{"formula": "Ba3SrSb2O9", "sg": "No. 2", "xc": "r2SCAN+U, at the ground state's structure", "predicted Ce³⁺ 5d level position below the host CBM [eV]": -0.30}
{"formula": "CdGaON", "sg": "Pca21", "xc": "r2SCAN meta-GGA", "crystallographic density D_x [g/cm³]": 6.56, "energy above the lowest-energy combination of other phases [meV atom⁻¹]": 51, "cohesion energy [eV per atom]": 3.82}
{"formula": "scheelite gadolinium vanadate", "xc": "HSE06, on the structure from r2SCAN", "ion-clamped dielectric constant": 4.35}
{"formula": "Hf3O", "sg": "No. 167", "xc": "r2SCAN meta-GGA", "E_form [eV per atom]": -1.5}
{"formula": "MoPt2-type WPt2", "xc": "r2SCAN meta-GGA", "crystallographic density D_x [g/cm³]": 20.97, "energy above the lowest-energy combination of other phases [meV atom⁻¹]": -76, "cohesion energy [eV per atom]": 6.78, "density of states at the Fermi level [per eV per atom]": 0.55}
{"formula": "Dy5Hg2Bi", "sg": "I4/mcm", "xc": "r2SCAN meta-GGA", "bulk elastic modulus [GPa]": 63}
{"formula": "Cu2HgSnS4", "sg": "No. 121", "xc": "HSE06 hybrid DFT", "calculated E_gap [eV]": 0.8, "lab value": "optical gap 0.9 eV (at an unstated temperature)"}
{"formula": "GaIr2O6", "sg": "No. 150", "case": "(21-30) face", "xc": "r2SCAN meta-GGA", "surface formation energy [J/m²]": 2.0}
{"formula": "FeCoSb4", "sg": "P2/m", "xc": "r2SCAN meta-GGA", "bulk elastic modulus [GPa]": 90}
{"formula": "Li4GaTiSi2O8(PO4)", "sg": "No. 9", "xc": "r2SCAN meta-GGA", "calculated E_gap [eV]": 3.4}
{"formula": "zincblende cadmium telluride", "xc": "the study of doping limits (r2SCAN, against HSE06's band edges)", "n-type doping limit below the conduction band minimum [eV]": -0.44, "Fermi-level limit for hole doping, measured upward from the top of the valence band [eV]": -0.25, "max(n-type doping limit below CBM, p-type doping limit above VBM) [eV]": -0.25}
{"formula": "WNi6Zn", "sg": "No. 65", "xc": "r2SCAN meta-GGA", "calculated E_gap [eV]": 0.0}
{"formula": "Ta2Be17", "sg": "No. 166", "case": "(01-11) face", "xc": "r2SCAN meta-GGA", "surface formation energy [J/m²]": 2.7}
{"formula": "PbInO2", "sg": "No. 166", "case": "(0001) face", "xc": "r2SCAN meta-GGA", "work function [eV]": 2.5}
{"formula": "Zr3BiTe", "sg": "No. 11", "xc": "r2SCAN+rVV10", "rigidity modulus [GPa]": 43, "E [GPa]": 109}
{"formula": "MnSc2Se4", "sg": "No. 227", "case": "(311) face", "xc": "r2SCAN meta-GGA", "surface formation energy [J/m²]": 0.7}
{"formula": "Ce4AsS3", "sg": "I4/mmm", "xc": "r2SCAN+rVV10", "remark": "80% if the elements aren't told apart", "relative area of the most exposed facet family in the Wulff construction [%]": 55}
{"formula": "Y4CoSe3", "sg": "No. 13", "xc": "r2SCAN meta-GGA", "bulk elastic modulus [GPa]": 69}
{"formula": "AgIn3As2Se2", "sg": "No. 115", "xc": "HSE06 hybrid DFT", "calculated minimum direct energy gap [eV]": 0.49, "calculated band gap in the presence of spin-orbit coupling [eV]": 0.40}
{"formula": "ZnBe3Te4", "sg": "P-43m", "case": "(110) surface", "xc": "r2SCAN meta-GGA", "surface formation energy [J/m²]": 0.4}
{"formula": "Nd5CuTe4", "sg": "I4/m", "xc": "HSE06 hybrid DFT", "remark": "4f levels left out", "calculated E_gap [eV]": 0.0}
{"formula": "Zr2W3Si4", "sg": "No. 62", "case": "(011) face", "xc": "r2SCAN meta-GGA", "surface formation energy [J/m²]": 2.1}
{"formula": "pyrochlore neodymium zirconate", "xc": "r2SCAN, quasi-harmonic to first order", "mean linear thermal expansion coefficient at 300 K from r2SCAN [×10⁻⁶ K⁻¹]": 11.2, "average linear thermal expansion coefficient from 300 to 1000 K calculated with r2SCAN [×10⁻⁶ K⁻¹]": 12.3, "thermodynamic Gruneisen parameter γ_th at T = 300 K from the r2SCAN meta-GGA": 2.43, "constant-volume thermal pressure coefficient at 300 K from the r2SCAN functional [MPa/K]": 5.76, "lab value": "linear thermal expansion coefficient 9.6 10⁻⁶/K"}
{"formula": "Sc11Cu4In9", "sg": "No. 65", "xc": "r2SCAN meta-GGA", "bulk elastic modulus [GPa]": 79}